NaTl-type LiZn in Fd-3m by r2SCAN -> average volume per atom 14.2 A^3/atom; vs measured: volume 15.14 Å³/atom (diffraction)